Calculated properties

crystal & symmetry & system & method & remark & calculated minimum direct band gap [eV] & experimental value \\
\hline
trigonal PtS2 & P-3m1 & +0.8% biaxial strain in the (0001) plane & r2SCAN+D3(BJ)-ATM & doubtful: it relaxed to a cell whose proportions differ from the given one's by over 8% & 1.191 & - \\
Ag2YInTe4 & I-4 & - & GW (G0W0 from PBE) & - & 1.799 & - \\
AlScN2 & P4/mmm & - & DFT (PBE) & - & 0.760 & - \\
trigonal TiSi3O8 & P3 & at 1.5 GPa & LAK & - & 5.117 & - \\
rhombohedral PbGeSSe & R3m & - & GW (G0W0 from PBE) & - & 0.237 & - \\
CuPt-ordered In0.5Al0.5P & - & - & TPSS & - & 1.649 & In0.5Al0.5P (alloy, F-43m): smallest direct gap = 2.69 eV (film, 5 K) \\
rhombohedral ordered Ge0.25Si0.75 & R3m & at 0.5 GPa & DFT (PBE) & - & 1.054 & - \\
2H-Si & - & - & GW (G0W0 from PBE) & - & 1.583 & Si (diamond, Fd-3m): smallest direct gap = 3.4 eV (approximate) \\
ScPb2TaO6 & Pmm2 & -1% uniaxial strain along [001] & HSEsol & - & 3.740 & - \\
monoclinic ordered Hg0.25Zn0.75S & Pm & at 4.5 GPa & HSE06@PBE & - & 2.422 & - \\
orthorhombic MgSeO4 & Cmcm & on the lattice of MgCrO4 & DFT (PBEsol) & - & 3.019 & - \\
orthorhombic K2AgSb & Cmcm & - & hybrid DFT (HSE06) & - & 2.001 & - \\